Calculations on Pb2Zr3O8 [C2/m] with DFT (PBEsol) yield a cell volume per atom of 15.6 Å3/atom.
With PET-OMat-S+D3(BJ) (machine-learned potential), we obtain for Kr [Fm-3m] (at 4 GPa) a cell volume per atom of 34.9 Å3/atom.
Calculations on ordered Mg0.75Cd0.25O [Pmmm] with MACE-MPA-0 (machine-learned potential) yield a cell volume per atom of 10.8 Å3/atom.
With DFT (PBEsol), we obtain for CaNi2Pd2Pb6 intermetallic [Amm2] a cell volume per atom of 22.2 Å3/atom.
With DFT (PBEsol), we obtain for Cd2Al3GaS8 [C2] a cell volume per atom of 22.1 Å3/atom.
With r2SCAN meta-GGA, we obtain for Sc4RhAg3 intermetallic [P4/mmm] a cell volume per atom of 19.0 Å3/atom.
With PET-OMAD-S+D3(BJ) (machine-learned potential), we obtain for Cl [Cmce] (at 1.5 GPa) (remark: doubtful: it relaxed to a cell whose proportions differ from the given one's by over 8%) a cell volume per atom of 21.7 Å3/atom. Measurements on Cl (Cmce) at ambient pressure find a volume of 27.53 Å³/atom (22 K, diffraction).
With DFT (PBEsol), we obtain for the cesium magnesium tin selenide Cs2MgSnSe4 [I-42m] a cell volume per atom of 32.0 Å3/atom.
Calculations on bcc Nb (-1.6% biaxial strain in the (110) plane) with GFN1-xTB (tight binding) yield a cell volume per atom of 18.8 Å3/atom. Experimentally, unstrained Nb (Im-3m) has a volume of 18.07 Å³/atom (diffraction).
Calculations on the tin bismuth sulfide SnBi4S7 [Cm] (-3% uniaxial strain along [100]) with SevenNet-0 (machine-learned potential) yield a cell volume per atom of 27.2 Å3/atom.
Calculations on AgCu2 intermetallic [Cmcm] with MACE-MPA-0 (machine-learned potential) yield a cell volume per atom of 14.1 Å3/atom.
Calculations on the lutetium molybdenum nitride LuMoN2 [R-3m] with PET-OMAD-S (machine-learned potential) yield a cell volume per atom of 10.9 Å3/atom.
With r2SCAN+rVV10, we obtain for bromellite (BeO) (-1.2% uniaxial strain along [1-100]) a cell volume per atom of 6.8 Å3/atom. When unstrained BeO (P63mc) is measured, the volume is 6.90 Å³/atom (diffraction).
With HSE06+D3(BJ), we obtain for P [R-3m] a cell volume per atom of 16.6 Å3/atom. Experimentally, P (Cmce) has a volume of 19.03 Å³/atom (293 K, diffraction).
With r2SCAN meta-GGA, we obtain for β′-RuTa (at 8 GPa) a cell volume per atom of 15.4 Å3/atom. Measurements on RuTa (P4/mmm) at ambient pressure find a volume of 15.79 Å³/atom (diffraction).
With r2SCAN meta-GGA, we obtain for NiCu3Se2S2 [Cmm2] a cell volume per atom of 19.4 Å3/atom.
Calculations on Gd2PdAl4Si2 [I4/mmm] with DFT (PBEsol) yield a cell volume per atom of 18.6 Å3/atom.
With DFT (PBEsol), we obtain for the magnesium cobalt bismuth oxide MgCo2BiO6 [R3] (-1% biaxial strain in the (0001) plane) a cell volume per atom of 9.9 Å3/atom.
With DFT (PBEsol), we obtain for Pt10NiPd intermetallic [P2/m] a cell volume per atom of 14.8 Å3/atom.
With WC, we obtain for Ga4P3F3 [Cm] a cell volume per atom of 17.2 Å3/atom.
With vdW-DF3-opt1, we obtain for Hf5Mn3 intermetallic [P4/mmm] a cell volume per atom of 16.8 Å3/atom.
Calculations on In2B2PAs3 [Cm] (-0.75% biaxial strain in the (010) plane) with DFT (PBEsol) yield a cell volume per atom of 19.2 Å3/atom.
With DFT (PBEsol), we obtain for MoCrIr6 intermetallic [P4/mmm] a cell volume per atom of 13.9 Å3/atom.
Calculations on W2MoO6 [P-31m] with DFT (PBEsol) yield a cell volume per atom of 10.8 Å3/atom.